MACE-MPA-0 (machine-learned potential) gives beta-Li₃TaO₄ (P = 10 GPa) a volume per atom of 8.9 Å³ per atom. Measurements on Li3TaO4 (C2/c) at ambient pressure find a volume of 9.43 Å³/atom (293 K, diffraction). DFT-r2SCAN gives GaAl₇P₂As₆ [Pm] a volume per atom of 22.2 Å³ per atom. MACE-MPA-0 (machine-learned potential) gives Ru3Pd3Al5Sn [Cmm2] (+0.5% biaxial strain in the (001) plane) a volume per atom of 14.6 Å³ per atom. DFT-HSE06 gives TaNi [Pnma] a volume per atom of 14.3 Å³ per atom. MACE-MPA-0+D3(BJ) (machine-learned potential) gives Cd2AlIn3Se8 [R-3m] a volume per atom of 25.4 Å³ per atom. r²SCAN+D3(BJ)-ATM predicts that C₄Br₄S₃ [P-1] (under biaxial strain of +1.5% in the (010) plane) has a volume per atom of 23.5 Å³ per atom. SOGGA predicts that Pb₂ZnSnTe₄ [P4/mmm] (P = 0.5 GPa) has a volume per atom of 29.6 Å³ per atom. DFT-HSE06 predicts that ilmenite ZnSnO₃ (-3% [0001] uniaxial strain) has a volume per atom of 11.3 Å³ per atom. DFT-r2SCAN predicts that Zr₂VReGe₂ [P-4m2] has a volume per atom of 17.0 Å³ per atom. DFT-PBEsol gives MgZn₂Te₃ [P-3m1] a volume per atom of 23.7 Å³ per atom. DFT-HSE06 predicts that MgSnCl6 [R-3] has a volume per atom of 24.1 Å³ per atom. DFT-PBEsol predicts that In₄As [P-3m1] has a volume per atom of 24.2 Å³ per atom.